First-principles data

[r2SCAN] triclinic Au2SrSiS3Se (space group P1): hole effective mass (harmonic mean over directions) = 0.567 mₑ, isotropic shear modulus μ (Hill approximation) = 8.24 GPa, Young's modulus (Voigt–Reuss–Hill average) = 22.37 GPa, Poisson's ratio (Hill) = 0.357, polycrystalline longitudinal sound velocity = 2.545 km/s
[r²SCAN+SOC] tetragonal Cu2NbTiSi4 (space group P4mm): density of states within about 0.2 eV of the Fermi energy = 0.208 states/eV per atom
[HSE06] monoclinic TaCa2N3 (space group C2/c): mean interatomic distance between tantalum and its 5 nearest neighbouring atoms = 2.062 angstrom
[r2SCAN] rhombohedral BiAl2LiO6 (space group R3): average volume per atom = 9.9 Å³ per atom
[r2SCAN] LaScIn2O6 (space group R-3), +1.6% uniaxial strain along [11-20]: average volume per atom = 15.2 Å³ per atom
[PBEsol] SrP (space group Immm), on the lattice of SrAs (remark: without LO-TO splitting): top zone-centre optical mode = 399 1/cm
[optB88-vdW] cubic Mn4TiSc (space group F-43m): magnetization M = 0.28 μ_B/atom
[GFN1-xTB (tight binding)] trigonal SnSi6C (space group P3m1): average volume per atom = 19.7 Å³ per atom
[HSE06] orthorhombic Cd3STe2 (space group Imm2), -3% biaxial strain in the (001) plane: calculated band-gap energy = 1.29 eV
[GFN1-xTB (tight binding)] 2H-Si0.5Ge0.5: calculated band-gap energy = 0.46 eV [experiment: Si0.5Ge0.5 (alloy, amorphous): optical gap 1.45 eV (film, hydrogenated a-Si,Ge:H, about 50 at.% Ge, glow discharge, Tauc plot)]
[LDA] orthorhombic Ga3In2P2As3 (space group Imm2), -1% biaxial strain in the (001) plane (remark: doubtful: the gap is so narrow that the bands may be crossed or inverted): calculated smallest valence-to-conduction band gap at the same k-point = 0.130 eV
[AM05] rhombohedral Ir3CoNb2 (space group R-3m): average volume per atom = 14.8 Å³ per atom
[r2SCAN] 15R-SiC, +1.6% uniaxial strain along [11-20]: lowest optical-branch frequency at the BZ center (negative for an imaginary mode) = 169.1 1/cm
[r²SCAN+rVV10] rhombohedral Sn2CdAs2 (space group R-3m): density of states within about 0.2 eV of the Fermi energy = 0.262 states/eV per atom
[PET-OMAD-S+D3(BJ) (machine-learned potential)] tetragonal GaCuBr4 (space group I-4): K0 = 19 GPa
[PBEsol] cubic CaMg3 (space group Pm-3m) (remark: without LO-TO splitting): top zone-centre optical mode = 225 1/cm
[PET-OMat-S (machine-learned potential)] tetragonal HfY2P3 (space group I4/mmm): Γ-point frequency of the computational cell's topmost phonon branch = 329.9 1/cm
[r2SCAN] orthorhombic IrAgNiCo (space group Pmm2), +1% uniaxial strain along [010], other dimensions held: magnetization M = 0.93 μ_B/atom
[optB88-vdW] cubic Pt7Ru (space group Fm-3m) (remark: doubtful: it includes the strain energy of another functional's geometry): heat of formation = 0.04 eV per atom
[PBEsol] orthorhombic CuAu2Pt (space group Cmmm): lowest optical-branch frequency at the BZ center (negative for an imaginary mode) = 40.54 1/cm, total EPC strength λ = 0.133, electronic mean free path ℓ at 300 K = 32.03 nm
[LDA] SrSe4 (space group Cmmm): average volume per atom = 25.5 Å³ per atom
[r²SCAN+D3(BJ)-ATM] Cd3HgS3Te (space group Cm): heat of formation = -0.62 eV per atom
[r²SCAN+rVV10] tetragonal PdMnTiHf (space group P4mm): density of states within about 0.2 eV of the Fermi energy = 0.607 states/eV per atom, avg. Fermi velocity vF = 4.291 10⁵ m/s
[MS0] tetragonal PbCdCu2S4 (space group I-42m) (remark: doubtful: it includes the strain energy of another functional's geometry): heat of formation = -0.29 eV per atom
[HSE06] stannite SnMnCu2S4 (space group I-42m), +1% biaxial strain in the (110) plane: largest atomic spin magnetic moment = 4.475 μB, E_strain = 1.517 meV/atom, average in-plane stress (σxx + σyy)/2 (tensile > 0) = 1.168 GPa [experiment: unstrained SnMnCu2S4 (I-42m): ordered moment 4.28 μB (single crystal, for Mn, 2 K, single-crystal neutron diffraction)]
[HSE06] trigonal LuLiTe2 (space group P-3m1): calculated band-gap energy = 1.70 eV
[PET-OMAD-S (machine-learned potential)] orthorhombic ordered Mg0.5Cd0.5Se (space group Pmc21): heat of formation = -0.89 eV per atom
[mBEEF] tetragonal AuPd2V (space group P4/mmm): heat of formation = -0.27 eV per atom
[SCAN] tetragonal ordered GaP0.5Sb0.5 (space group I-42d): calculated band-gap energy = 0.89 eV
[vdW-DF2] tetragonal Fe2YSiP (space group I4mm): average volume per atom = 15.3 Å³ per atom
[LDA] rhombohedral Sr2NaKBr6 (space group R3): calculated band-gap energy = 4.53 eV
[r2SCAN] T′-CuLa2O4 (space group I4/mmm), -2.25% biaxial strain in the (100) plane, other dimensions held (remark: without LO-TO splitting): top zone-centre optical mode = 514 1/cm [experiment: unstrained CuLa2O4 (Cmce): highest zone-centre phonon 684 cm⁻¹ (10 K, infrared reflectance with Kramers-Kronig analysis)]